Computed values

When ordered Ta0.5Nb0.5N (Cm, No. 8) is calculated with DFT (PBE), the cell volume per atom is 10.9 Å^3/atom. We ran DFT (PBE) on HfVO4 (Cmmm) (+0.75% uniaxial strain along [001]) and found that its cell volume per atom is 11.4 Å^3/atom. We ran rigid-ion Morse (force field) on ordered Ge0.75Si0.25O2 (C2/m, No. 12) (-0.8% uniaxial strain along [100]) and found that its cell volume per atom is 9.1 Å^3/atom. We ran PET-MAD-S 1.6 (machine-learned potential) on Al2In2AsSb3 (Imm2, No. 44) (at 0.5 GPa) and found that its cell volume per atom is 24.5 Å^3/atom. In the lab, Sc (P63/mmc) at ambient pressure shows a volume of 24.81 Å³/atom (diffraction). When hcp Sc (P63/mmc) (at 3 GPa) is calculated with DFT (PBEsol), the cell volume per atom is 22.5 Å^3/atom. As measured, HgSe (F-43m) has a volume of 28.15 Å³/atom (diffraction). We ran PBEsol+D3(BJ)-ATM on zinc-blende mercuric selenide and found that its cell volume per atom is 28.0 Å^3/atom. We ran DFT (PBEsol) on InSc5N6 (C2/m, No. 12) and found that its cell volume per atom is 11.4 Å^3/atom. When Pd3PtGe2Si2 (Pm) is calculated with AM05, the cell volume per atom is 15.4 Å^3/atom.